formula; space group; case; functional; remark; magnetization M [μ_B/atom]; measured
Ba3Ru2O7; I4/mmm; on the lattice of Sr3Ru2O7; optB88-vdW; -; 0.27; -
Fe2Ni; Cmme; -; r2SCAN meta-GGA; -; 1.97; -
CoAu2Ag; Pmm2; +1.5% biaxial strain in the (001) plane, other dimensions held; DFT (PBE); -; 0.44; -
dipraseodymium trioxide (Pr2O3); P-3m1; -1% uniaxial strain along [0001]; HSE06 hybrid DFT; -; 0.80; -
Mn3Ni2AgP3; Amm2; -0.8% biaxial strain in the (001) plane; RPBE; -; 0.72; -
FePtNi; P3m1; -; SCAN; -; 1.33; -
SrCo3O4; Pm-3m; -; r2SCAN+rVV10; -; 1.12; -
VFe5Sn2Ge2; Cm; -; RPBE; doubtful; 0.89; -
FeMnSSe; R3m; on the lattice of MgMnSSe; DFT (PBEsol); -; 2.01; -
L10 iron platinum; P4/mmm; -; DFT (PBE); -; 1.63; net moment 1.7 μB/atom
Ag2Co3F8; R-3m; -; rev-vdW-DF2; -; 0.69; -
Ru3Co5; Pmm2; on the lattice of Fe3Co5; WC; -; 0.78; -
VPtS4; C2/m; -; vdW-DF2; -; 0.19; -
MnSbSe2I; C2/m; spins ferromagnetic; r2SCAN meta-GGA; -; 1.00; -
Li2FeNiO4; I-4m2; +1.6% biaxial strain in the (110) plane; DFT (PBEsol); -; 0.45; -
ordered Hf0.5Ti0.5VO4; P2; -1.6% biaxial strain in the (001) plane; DFT (PBE); -; 0.17; -
Pb2HfRuO6; P4/mmm; at 5 GPa; DFT (PBE); -; 0.16; -
Mn2OS; P21/m; -1.6% biaxial strain in the (100) plane; DFT (PBE); -; 0.00; -
VZrSe4; -; nanosheet; r2SCAN meta-GGA; -; 0.19; -
LaCo2Zn; P63/mmc; -; DFT (PBE); -; 0.43; -
MnFe2PtNi8; Pmm2; -; DFT-LDA; -; 1.15; -
NbTiO4; P4/mmm; -0.8% uniaxial strain along [001]; DFT (PBEsol); -; 0.16; -
Mn2AuGa; P4/mmm; -; DFT (PBEsol); -; 0.00; -
LuCo7O12; Immm; -; PBE+U; -; 0.10; -
manganese thiophosphate (MnPS3); C2/m; +2.4% biaxial strain in the (001) plane, other dimensions held; optB88-vdW; -; 0.00; -
RbVBr3; P63/mmc; on the lattice of RbVCl3; DFT-LDA; -; 0.50; -
VSiCSn; P3m1; -; rSCAN; -; 0.85; -
ZrVS4; P-3m1; -; PBE+D3(BJ); -; 0.17; -
TiSi2; Fm-3m; -; r2SCAN meta-GGA; -; 0.24; -
CoCl2; -; sheet, +0.75% uniaxial strain along a shortest lattice vector; r2SCAN meta-GGA; -; 1.00; -
VAlO3; R32; +1.5% biaxial strain in the (0001) plane; SCAN; -; 0.40; -
FeCo3; P-3m1; P-3m1 order with 25% unlike pairs; DFT (PBE); -; 1.84; -